Computed values

monoclinic USbSe4 (space group C2/m, no. 12); r2SCAN+rVV10 shifted to the HSE06 gap; n_∞: 3.23; high-frequency dielectric constant: 10.4; refractive index at a wavelength of 589 nm: 3.92; long-wavelength birefringence: 0.745; optical birefringence at 589 nm: 1.207; direct absorption onset at α = 1 μm⁻¹: 1.33 eV
rhombohedral praseodymium aluminate; r2SCAN shifted to the HSE06 gap; n_∞: 2.00; high-frequency dielectric constant: 4.01; refractive index at a wavelength of 589 nm: 2.03; long-wavelength birefringence: 0.022; optical birefringence at 589 nm: 0.023; Abbe number (ν_d): 49
hexagonal copper(I) hydride (space group P6_3mc, no. 186); r2SCAN shifted to the HSE06 gap; n_∞: 3.16; high-frequency dielectric constant: 9.99; refractive index at a wavelength of 589 nm: 3.65; long-wavelength birefringence: 0.064; optical birefringence at 589 nm: 0.049; direct absorption onset at α = 1 μm⁻¹: 2.43 eV
tetragonal ScRbSe4 (space group P4/nbm, no. 125); r2SCAN+rVV10 shifted to the HSE06 gap; n_∞: 2.77; high-frequency dielectric constant: 7.65; refractive index at a wavelength of 589 nm: 3.21; long-wavelength birefringence: 0.686; optical birefringence at 589 nm: 1.066; direct absorption onset at α = 1 μm⁻¹: 2.30 eV
fluorite-type cobalt fluoride; r2SCAN+U shifted to the HSE06 gap; n_∞: 1.62; high-frequency dielectric constant: 2.61; refractive index at a wavelength of 589 nm: 1.63; Abbe number (ν_d): 61; direct absorption onset at α = 1 μm⁻¹: 5.85 eV; theoretical E_onset − E_g: 0.19 eV; vs experimental value: CoF2 (P42/mnm): refractive index = 1.524 (at 589 nm, middle principal value); CoF2 (rutile, P42/mnm): electronic permittivity = 2.25 (single crystal, in the basal plane, 300 K, infrared reflectivity)
rhombohedral SrBaSeS (space group R3m, no. 160); r2SCAN+rVV10 shifted to the HSE06 gap; n_∞: 2.14; high-frequency dielectric constant: 4.59; refractive index at a wavelength of 589 nm: 2.25; long-wavelength birefringence: 0.006; optical birefringence at 589 nm: 0.007; Abbe number (ν_d): 14
orthorhombic lithium zinc phosphate (space group Pna2_1, no. 33); r2SCAN shifted to the HSE06 gap; n_∞: 1.59; high-frequency dielectric constant: 2.53; refractive index at a wavelength of 589 nm: 1.60; long-wavelength birefringence: 0.006; optical birefringence at 589 nm: 0.006; Abbe number (ν_d): 75
triclinic AgPdC2O6 (space group P-1, no. 2); r2SCAN shifted to the HSE06 gap; n_∞: 2.42; high-frequency dielectric constant: 5.87; refractive index at a wavelength of 589 nm: 3.63; long-wavelength birefringence: 0.417; optical birefringence at 589 nm: 0.776; direct absorption onset at α = 1 μm⁻¹: 1.91 eV
orthorhombic BaSi2O2N2 (space group Pbcn, no. 60); r2SCAN shifted to the HSE06 gap; n_∞: 1.86; high-frequency dielectric constant: 3.44; refractive index at a wavelength of 589 nm: 1.88; long-wavelength birefringence: 0.034; optical birefringence at 589 nm: 0.035; Abbe number (ν_d): 53
triclinic CsHP2O6 (space group P-1, no. 2); r2SCAN shifted to the HSE06 gap; n_∞: 1.52; high-frequency dielectric constant: 2.33; refractive index at a wavelength of 589 nm: 1.53; long-wavelength birefringence: 0.058; optical birefringence at 589 nm: 0.059; Abbe number (ν_d): 80
C22H18CdN8O8 (space group P-1); r2SCAN+rVV10 shifted to the HSE06 gap; n_∞: 1.83; high-frequency dielectric constant: 3.34; refractive index at a wavelength of 589 nm: 1.89; long-wavelength birefringence: 0.392; optical birefringence at 589 nm: 0.462; Abbe number (ν_d): 18
monoclinic Na2MnPO4F (space group P2_1/c, no. 14); r2SCAN+U shifted to the HSE06 gap; n_∞: 1.57; high-frequency dielectric constant: 2.46; refractive index at a wavelength of 589 nm: 1.58; long-wavelength birefringence: 0.001; optical birefringence at 589 nm: 0.001; Abbe number (ν_d): 67
RbLiTeI6 (space group P312); r2SCAN+rVV10 shifted to the HSE06 gap; n_∞: 2.41; high-frequency dielectric constant: 5.78; refractive index at a wavelength of 589 nm: 2.86; long-wavelength birefringence: 0.089; optical birefringence at 589 nm: 0.219; direct absorption onset at α = 1 μm⁻¹: 2.54 eV
trigonal Cd2RbCs3Cl8 (space group P-3m1, no. 164); r2SCAN+rVV10 shifted to the HSE06 gap; n_∞: 1.61; high-frequency dielectric constant: 2.60; refractive index at a wavelength of 589 nm: 1.63; long-wavelength birefringence: 0.048; optical birefringence at 589 nm: 0.052; Abbe number (ν_d): 42
rhombohedral SnCdK2Br6 (space group R3, no. 146); r2SCAN+rVV10 shifted to the HSE06 gap; n_∞: 2.01; high-frequency dielectric constant: 4.05; refractive index at a wavelength of 589 nm: 2.14; long-wavelength birefringence: 0.023; optical birefringence at 589 nm: 0.025; direct absorption onset at α = 1 μm⁻¹: 3.06 eV
cubic AgYbFr2Cl6 (space group Fm-3m, no. 225); r2SCAN+rVV10 shifted to the HSE06 gap; n_∞: 1.90; high-frequency dielectric constant: 3.60; refractive index at a wavelength of 589 nm: 2.09; direct absorption onset at α = 1 μm⁻¹: 2.65 eV; theoretical E_onset − E_g: 0.04 eV; direct absorption onset at α = 10 μm⁻¹: 2.78 eV
triclinic C26H18F8N4O8 (space group P-1, no. 2); r2SCAN+rVV10 shifted to the HSE06 gap; n_∞: 1.72; high-frequency dielectric constant: 2.94; refractive index at a wavelength of 589 nm: 1.75; long-wavelength birefringence: 0.291; optical birefringence at 589 nm: 0.326; Abbe number (ν_d): 26
trigonal Zn2HgK3F9 (space group P-3m1, no. 164); r2SCAN shifted to the HSE06 gap; n_∞: 1.52; high-frequency dielectric constant: 2.30; refractive index at a wavelength of 589 nm: 1.53; long-wavelength birefringence: 0.007; optical birefringence at 589 nm: 0.007; Abbe number (ν_d): 55
C4H8N2O2S (space group P-1); r2SCAN+rVV10 shifted to the HSE06 gap; n_∞: 1.85; high-frequency dielectric constant: 3.41; refractive index at a wavelength of 589 nm: 1.94; long-wavelength birefringence: 0.544; optical birefringence at 589 nm: 0.706; Abbe number (ν_d): 11
K2ZnBr4 (space group P21); r2SCAN+rVV10 shifted to the HSE06 gap; n_∞: 1.72; high-frequency dielectric constant: 2.95; refractive index at a wavelength of 589 nm: 1.75; long-wavelength birefringence: 0.010; optical birefringence at 589 nm: 0.010; Abbe number (ν_d): 35
tetragonal Mo4GaLi2Cs3O16 (space group I-42d, no. 122); r2SCAN shifted to the HSE06 gap; n_∞: 1.82; high-frequency dielectric constant: 3.31; refractive index at a wavelength of 589 nm: 1.85; long-wavelength birefringence: 0.055; optical birefringence at 589 nm: 0.060; Abbe number (ν_d): 35
orthorhombic ZnSrBaS3 (space group Pnma, no. 62); r2SCAN+rVV10 shifted to the HSE06 gap; n_∞: 2.23; high-frequency dielectric constant: 4.96; refractive index at a wavelength of 589 nm: 2.32; long-wavelength birefringence: 0.011; optical birefringence at 589 nm: 0.014; Abbe number (ν_d): 18
trigonal RuRaTeO6 (space group P312, no. 149); r2SCAN shifted to the HSE06 gap; n_∞: 2.06; high-frequency dielectric constant: 4.24; refractive index at a wavelength of 589 nm: 2.34; long-wavelength birefringence: 0.207; optical birefringence at 589 nm: 0.541; direct absorption onset at α = 1 μm⁻¹: 2.26 eV
Ra2HOAt (space group C2/m); r2SCAN shifted to the HSE06 gap + SOC; n_∞: 2.02; high-frequency dielectric constant: 4.08; refractive index at a wavelength of 589 nm: 2.10; long-wavelength birefringence: 0.034; optical birefringence at 589 nm: 0.039; Abbe number (ν_d): 17